Computed values

* Ag (Fm-3m), (111) surface, 7.2 Å film: revPBE calculated Eg 0.00 eV [measured: bulk Ag (Fm-3m): band gap 0 eV (a metal, no gap)]
* α-GeTe, neutral Te self-interstitial, Ge-rich limit, 32-atom supercell: LDA (remark: doubtful: it includes the strain energy of another functional's geometry) formation energy E_f 3.35 eV
* BaO2 (Pnma), neutral O vacancy (site 1 of 2), 24-atom cell: HSE06+D3(BJ) calculated maximum bandgap in the neighbourhood of the Fermi energy 4.987 eV, calculated occupied-unoccupied gap 4.987 eV
* bcc W, substitutional Mo, x_Mo = 6.25%: LDA unit-cell parameter a 3.141 Å, mean distance between the dopant and its 8 nearest neighbours 2.718 Å, per-atom volume change ΔV/V0 -0.176 %
* tetragonal SnO, 2D sheet, 3-layer-thick film: LDA calculated Eg 0.28 eV [measured: SnO (P4/nmm): optical gap 4.2 eV (nanostructure, 1 layer, electron energy-loss onset)]
* ordered Zr0.5Ti0.5GeSi (C2): PBEsol unit-cell parameter a 5.012 Å, b 8.572 Å, c-axis length 5.085 Å, ρ_calc 5.946 g/cm³, mean distance to the closest neighbouring atom 2.630 Å, average nearest-neighbor distance around Zr (CN = 10) 2.788 Å
* Fe3Gd (R-3m): PBEsol calculated Eg 0.00 eV
* ordered Li3SbSe0.5S2.5 (P1): PBEsol hole effective mass (harmonic mean over directions) 1.021 m₀, energy of mixing ΔE_mix (reference states: Li3SbS3 and Li3SbSe3, both in space group R-3) 2.511 meV atom⁻¹
* WHfN (P31m), neutral vacant N site (site 1 of 2), 27-atom supercell, elemental reference states: rev-vdW-DF2 (remark: doubtful: it includes the strain energy of another functional's geometry) formation energy E_f 3.42 eV
* fcc Ir (Fm-3m): PBEsol unit-cell parameter a 3.829 Å, ρ_calc 22.73 g/cm³, mean distance to the closest neighbouring atom 2.708 Å, minimum distance between any two atoms 2.708 Å [measured: a = 3.831 Å (fcc), density 22.42 g/cm³ (fcc, 293 K)]
* NiCoFe (I4mm), Pt replacing Co, sublattice concentration 1/9: PBEsol unit-cell parameter a 2.474 Å, c-axis length 10.68 Å, mean distance between the dopant and its 12 nearest neighbours 2.531 Å, per-atom volume change ΔV/V0 2.066 %
* KO3Br (R3m), (11-20) slab, film 14.8 angstroms in thickness: PBEsol VBM depth below vacuum 6.47 eV
* ordered In0.75Ga0.25P (R3m), (11-20) slab, film 10.2 angstroms in thickness: PBE+D3 (remark: doubtful: it includes the strain energy of another functional's geometry) specific surface energy 0.78 J/m2
* GaSb, (10-10) slab, with a thickness of about 11 Å: HSE06@PBE calculated Eg 0.90 eV
* ordered HfGe0.5Si0.5O4 (I-4), Bi replacing Hf (site 1 of 2), sublattice concentration 1/4: PBE (remark: doubtful) cell spin magnetic moment 0.399 Bohr magnetons, largest single-site spin moment (m_max) 0.080 Bohr magnetons
* La3YO6 (P3m1): PBEsol unit-cell parameter a 3.845 Å, c-axis length 11.95 Å, ρ_calc 6.530 g/cm³, mean distance to the closest neighbouring atom 2.358 Å, minimum distance between any two atoms 2.205 Å